First-principles data

Eu1 Ge1 N2 (P3m1)
functional: PET-OMat-S (machine-learned potential)
remark: without LO-TO splitting
maximum zone-center phonon frequency (no LO-TO splitting): 693 cm-1

Sr2TiSnO6 (P4/mmm), -0.5% uniaxial strain along [100]
functional: PBE
calculated smallest direct gap: 3.061 eV

MgCd2ZnTe4 (Pm)
functional: PBEsol
remark: doubtful
static dielectric constant: 11.1

rutile TiO₂ (P4₂/mnm), +3.6% biaxial strain in the (001) plane
functional: r²SCAN
E(ε) − E(0): 27.91 meV atom⁻¹
average in-plane stress (σxx + σyy)/2 (tensile > 0): 11.83 GPa

Mo1 S2 Se2 Ta1 (P3m1)
functional: optB88-vdW
volume: 20.7 Å3/atom

Co2 V2 Zr1 (I4/mmm)
functional: PBEsol
polycrystalline longitudinal elastic wave velocity vl: 5.683 km s⁻¹
polycrystalline transverse sound velocity: 2.496 km s⁻¹
θD from elastic constants: 346.0 K

ordered Hf₀.₇₅Ti₀.₂₅O₂ (P2/m), at 3 GPa
functional: PBE
volume: 12.2 Å3/atom

In2Al2N3Sb (P3m1)
functional: rev-vdW-DF2
ΔEf: -0.54 eV per atom

Al1 O6 Pb2 Ta1 (P4/mmm)
functional: PBEsol
hole effective mass (harmonic mean over directions): 0.479 m₀

Mn1 O6 Sn1 Ti2 (R3)
functional: SevenNet-0 (machine-learned potential)
incompressibility: 120 GPa

ordered AlSe₀.₅S₀.₅, ultrathin sheet
functional: LDA
conduction band minimum below the vacuum level: 4.06 eV

WMoN (P2/m)
functional: RPBE
mean density of states in a window of roughly ±0.2 eV centred on EF: 0.571 states/eV per atom

O2 Sn1 (C2), +1% biaxial strain in the (001) plane
functional: PBEsol
E(ε) − E(0): 0.304 meV atom⁻¹
average in-plane stress (σxx + σyy)/2 (tensile > 0): 0.296 GPa

GaSc5N6 (Amm2)
functional: r²SCAN
largest Sc–ligand distance in the first coordination shell: 2.249 Å

ordered Ga₀.₇₅Al₀.₂₅N (P3m1), -1.2% biaxial strain in the (10-10) plane
functional: HSE06@PBE
calculated smallest direct gap: 3.767 eV
observed: Ga0.75Al0.25N (alloy, P63mc): band gap = 3.95 eV (film, 106 nm, 300 K, spectroscopic ellipsometry)

ordered CsPbBr₁.₅I₁.₅ (Pmmm)
functional: r²SCAN
ΔEf: -1.44 eV per atom

Mo6 Pb1 S4 Se4 (P-1)
functional: GFN1-xTB (tight binding)
softest optical mode frequency at q = 0 (negative if unstable): 65.20 cm-1

tetragonal TiH₂
functional: rev-vdW-DF2
softest optical mode frequency at q = 0 (negative if unstable): 1100 cm-1

ordered Na₀.₂₅Rb₀.₇₅H (Pmmm), Pmm2 order
functional: r²SCAN
a-axis length: 3.985 Å
b-axis length: 5.814 Å
c-axis length: 8.225 Å
theoretical density: 2.470 g/cc
mean NN distance: 2.771 Å

B2 O7 Sr1 Ti2 (R32), +3% uniaxial strain along [11-20]
functional: r²SCAN+rVV10
maximum site-projected spin moment: 0.918 μ_B

ordered CoNiSi₀.₅Ge₁.₅ (Pm), +1.6% biaxial strain in the (001) plane
functional: LDA
mean density of states in a window of roughly ±0.2 eV centred on EF: 0.370 states/eV per atom
E(ε) − E(0): 5.713 meV atom⁻¹
average in-plane stress (σxx + σyy)/2 (tensile > 0): 4.481 GPa

α-SnO (P4/nmm), +1.2% biaxial strain in the (001) plane
functional: PBE+D3(BJ)
E(ε) − E(0): 2.207 meV atom⁻¹
average in-plane stress (σxx + σyy)/2 (tensile > 0): 1.898 GPa

Ti2Si3C5 (P3m1), +2.4% uniaxial strain along [1-100], other dimensions held
functional: LDA
remark: doubtful
hole effective mass (harmonic mean over directions): 0.696 m₀

GaAl4Sb5 (I-4)
functional: RPBE
remark: doubtful
CBM effective mass: 0.07 m₀

Na1 P1 Se1 Te1 (P3m1), at 1.5 GPa
functional: PBE+D3
volume: 30.2 Å3/atom

S3 Sb2 (R-3m)
functional: PBE0
calculated band-gap energy: 1.10 eV
observed: S3 Sb2 (orthorhombic, Pnma): band gap = 1.72 eV (298 K, direct)

ordered Ba₀.₅Sr₀.₅RuO₃ (Amm2), +1.5% shear strain between [001] and [010]
functional: AM05
mean density of states in a window of roughly ±0.2 eV centred on EF: 0.598 states/eV per atom

LaCrO3 (R-3c)
functional: PBE
remark: not the ground state
theoretical density: 6.620 g/cc
mean NN distance: 2.077 Å
a-axis length: 5.585 Å
c-axis length: 13.31 Å
shortest interatomic distance involving Cr: 1.996 Å
observed: a = 5.53, c = 13.354 Å (diffraction); LaCrO3 (Pnma): density = 6.65 g/cm³ (theoretical full density)

Ge2 Ir1 Ni3 Si2 (Pm), +1% biaxial strain in the (001) plane
functional: PBEsol
volume: 13.2 Å3/atom

Au4 In7 Sb1 (Amm2), -1.5% uniaxial strain along [010]
functional: PBEsol
E(ε) − E(0): 1.114 meV atom⁻¹
uniaxial stress (+ tensile, − compressive): -1.042 GPa

WMoS2Se2 (P-6m2), +1.5% biaxial strain in the (0001) plane
functional: PET-OMat-S+D3(BJ) (machine-learned potential)
remark: without LO-TO splitting
maximum zone-center phonon frequency (no LO-TO splitting): 446 cm-1

ordered Ge₀.₃Si₀.₇ (Imm2), +3% biaxial strain in the (001) plane
functional: r²SCAN
E(ε) − E(0): 19.04 meV atom⁻¹
average in-plane stress (σxx + σyy)/2 (tensile > 0): 4.684 GPa